DFT results

We ran hybrid DFT (HSE06) on the NaCl-type GaTe (110) surface (t_film = 6.1 Å) and found that its calculated band gap Eg is 0.0 eV. When bulk GaTe (monoclinic layered, C2/m) is measured, the band gap is 1.66 eV (photoluminescence). We ran HSE06+D3(BJ) on a sheet of ScTaO4 (P2/m) (2 layers) and found that its CBM depth below vacuum is 4.0 eV. We ran r2SCAN+rVV10 on Ti5O (No. 15) and found that its ΔEf is -1.1 eV atom⁻¹. When the Sc6Te3SeS2 (010) surface (No. 12) (t_film = 11.6 Å) is calculated with DFT (PBEsol), the specific surface energy is 1.1 J/m^2. When Cd substituting for In in LaAgInGa (F-43m) (6.25% Cd) is calculated with DFT (r2SCAN), the a-axis lattice constant is 7.180 Å and the relative change in volume per atom is -0.310 %. We ran hybrid DFT (HSE06) on In2AlF6 (C2/m) and found that its DOS within ~0.2 eV of EF is 0.046 states/eV per atom. We ran DFT (r2SCAN) on Ta2BP (No. 194) and found that its a-axis lattice constant is 3.336 Å and its lattice parameter c is 11.59 Å. When the (001) surface of HfTiCu (P4/nmm) (10.6 Å film) is calculated with optB88-vdW, the workfunction is 4.2 eV. We ran BEEF-vdW on La6NO5 (C2/m) (remark: doubtful: it includes the strain energy of another functional's geometry) and found that its ΔEf is -2.7 eV atom⁻¹. When the La2CoCuO6 (11-20) surface (No. 148) (t_film = 8.2 Å) is calculated with DFT (r2SCAN) (remark: doubtful), the specific surface energy is 1.0 J/m^2. We ran DFT (r2SCAN) on the Zr3RuRh2 (10-10) surface (No. 164) (t_film = 4.0 Å) and found that its DOS within ~0.2 eV of EF is 0.809 states/eV per atom. We ran SevenNet-0 (machine-learned potential) on Fe3Ga2SiGe3 (No. 63) and found that its S-wave velocity of the polycrystalline material is 1.876 km/s and its Debye characteristic temperature from elastic data is 262.9 K. When the PtAg2Cu4 (11-20) surface (No. 160) (t_film = 5.4 Å) is calculated with rev-vdW-DF2, the DOS within ~0.2 eV of EF is 0.393 states/eV per atom. We ran hybrid DFT (HSE06) on the YRh2GaSi (100) surface (No. 129) (t_film = 8.1 Å) and found that its workfunction is 4.0 eV. We ran DFT (PBEsol) on TiV4Mo (No. 65) and found that its average volume per atom is 14 A^3/atom. We ran hybrid DFT (HSE06) on the SrAu2SnS4 (100) surface (No. 23) (t_film = 12.9 Å) and found that its CBM depth below vacuum is 3.8 eV. When substitutional phosphorus on the tellurium site (P_Te) (next to 1 Cd and 3 Zn) in ordered Mg0.25Cd0.5Zn0.25Te (No. 160) (1 of 16 replaced) is calculated with hybrid DFT (HSE06) (remark: doubtful: the k-mesh, or the interpolation on it, may be too coarse), the calculated largest eigenvalue gap in the neighborhood of the Fermi level is 1.814 eV. We ran vdW-DF2 on substitutional copper on the iron site (Cu_Fe) in Fe2Co3Pt3 (No. 47) (1 of 8 replaced) and found that its DOS within ~0.4 eV of EF is 1.114 states/eV per atom, its spin polarization near the Fermi level is -36.92 %, its total spin magnetic moment of the cell is 42.52 μ_B and its max. atomic spin moment ms is 2.804 μ_B. When the delafossite SmCuO2 (11-20) surface (t_film = 3.6 Å) is calculated with PBEsol+SOC, the workfunction is 3.8 eV. We ran optB86b-vdW on neutral aluminum on the niobium site (Al_Nb) in D022 NbAl3 (supercell size: 36 atoms) and found that its DOS within ~0.4 eV of EF is 0.264 states/eV per atom. When Ga4SnSb2Te (No. 121) is calculated with r2SCAN0+SOC, the calculated largest eigenvalue gap in the neighborhood of the Fermi level is 1.231 eV and the calculated gap between the highest occupied and lowest unoccupied levels is 1.231 eV. When substitutional gallium on the silicon site (Ga_Si) (3-fold site) in ZrPtSi2 (No. 63) (1 of 36 replaced) is calculated with DFT (PBEsol), the DOS within ~0.4 eV of EF is 0.259 states/eV per atom. When a neutral vacant selenium site (Va_Se) in a sheet of ordered Zr0.5Ti0.5SeTe (36-atom cell, chemical potentials of the pure elements) is calculated with PET-MAD-S 1.6 (machine-learned potential), the ΔEf is 2.0 eV. We ran hybrid DFT (HSE06) on the (100) surface of BaMnN3 (Cmcm) (6.2 Å film) (remark: doubtful: the cells may differ in a second way, such as a distortion that only some of them made, so their differences needn't come from the stated change) and found that its DOS within ~0.2 eV of EF is 0.098 states/eV per atom, its spin polarization near the Fermi level is 55.13 % and its max. atomic spin moment ms is 2.125 μ_B.